First-principles data

Within r2SCAN+rVV10, ScO2 [C2/m] is found to have a magnetic moment of 0.00 μ_B/atom.
In2GeTe [I-42d] was studied in HSE06+D3, where its calculated VBM–CBM gap equals 0.65 eV.
A neutral O vacancy (V_O) in La3ScO6 [Ia-3] was studied in r2SCAN meta-GGA, where its change in net spin moment caused by a single vacancy equals 0.00 μB.
A neutral N vacancy (V_N) in Sc2N [P-3m1] was studied in r2SCAN meta-GGA, where its change in net spin moment caused by a single vacancy equals 1.21 μB.
Within r2SCAN+rVV10, BaZnAsF [P4/nmm] is found to have a density of 5.85 g/cm3, a formation energy ΔE_cp relative to the most competing phases of -30 meV atom⁻¹ and a cohesive energy of 4.11 eV atom⁻¹.
Within the study of a defect in HSE06 (with r2SCAN+rVV10's lattice and size correction), Ru on Mg's site in MgZn2Te3 [Cc] is found to have a donor level below the CBM (HSE06) of 2.02 eV, an E_A − E_VBM of the defect (HSE06) of 1.19 eV and a deepest defect energy level above the VBM or below the CBM, whichever is closer (DFT-HSE06) of 1.19 eV.
The (210) surface of ScRuB2 [Pnma] was studied in r2SCAN meta-GGA, where its specific surface energy equals 2.45 J/m².
Within HSE06 hybrid DFT, Hg4BeSe5 [I-4] is found to have a calculated min. direct gap of 0.59 eV, a calculated band gap in the presence of spin-orbit coupling of 0.47 eV, a density of 7.61 g/cm3 and a formation energy ΔE_cp relative to the most competing phases of 24 meV atom⁻¹.
Within HSE06 hybrid DFT, CaMgGeO4 olivine is found to have a calculated VBM–CBM gap of 5.60 eV.
The (111) surface of Ho5Tl2Ga [I4/mcm] was studied in r2SCAN meta-GGA, where its WF equals 3.38 eV.
Cr on Ga's site in CaGa2O4 [P21/c] was studied in derived from HSE06, and from the study of a defect (r2SCAN, against HSE06's band edges), where its absolute energy offset of the chromium acceptor level from the closer of the valence and conduction band edges equals 0.02 eV.
Within r2SCAN meta-GGA, the (110) surface plane of BaCuSn2 [Cmcm] (remark: on (110), next to Ba and Sn) is found to have a r²SCAN barrier height ΔE‡ for dissociating adsorbed H2 of 0.46 eV, an E_a(H2(g) dissociative adsorption, r2SCAN) of 0.358 eV, a r2SCAN energy of H2 fragments coadsorbed on neighboring sites of 0.25 eV and a H2 dissociation TS energy (r2SCAN) of 0.36 eV.
Ti6PtSb [Pm-3] was studied in GGA-PBEsol, where its shear elastic modulus equals 73 GPa and its elastic modulus equals 188 GPa.
Within r2SCAN+rVV10, Rb2Al2Sb3 [C2/m] is found to have a formation energy from the elements of -0.40 eV atom⁻¹.
Al8Sb7N [F-43m] was studied in GGA-PBEsol, where its magnetic moment equals 0.00 μ_B/atom.
When EuIn2 (P63/mmc) is measured, the volume is 28.11 Å³/atom (diffraction). Within r2SCAN meta-GGA, EuIn2 [P63/mmc] is found to have a volume per atom of 28.2 Å³ per atom.
Within r2SCAN+rVV10, stannite-type Cu2ZnSiTe4 is found to have a bulk modulus K of 60 GPa.
TlHP2O7 [P2_1/c] was studied in r2SCAN+rVV10, where its magnetic moment equals 0.00 μ_B/atom.
MoTeSe [Pnma] was studied in a fit to the RPA's screening (on r2SCAN's bands), where its range-separation parameter μ equals 1.31 Å⁻¹.
Within HSE06+D3, OsW7S16 [Cm] is found to have a volume per atom of 16.8 Å³ per atom.
RuAsTe [P2_1/c] was studied in a search for surface states (r2SCAN), where its calculated extension of empty surface states into the gap from the conduction band edge equals 0.72 eV, its calculated extent of occupied surface states into the band gap equals 0.00 eV and its calculated energy range of the band gap covered by surface states equals 0.72 eV.
Within HSE06 hybrid DFT, Al4GeO8 [C2/m] is found to have a calculated min. direct gap of 6.01 eV.
Within r2SCAN meta-GGA, the (102) surface plane of TlAg16B15Se32 [I-4] (remark: may be polar) is found to have a specific surface energy of 0.25 J/m².
Experiment gives CaSi2 (I41/amd) a density of 2.58 g/cm³ (α-ThSi2 type, high-pressure high-temperature synthesised form, X-ray diffraction). tetragonal CaSi2 was studied in r2SCAN meta-GGA, where its density equals 2.61 g/cm3, its cohesive energy equals 4.21 eV atom⁻¹ and its DOS(E_F) equals 0.252 per eV per atom.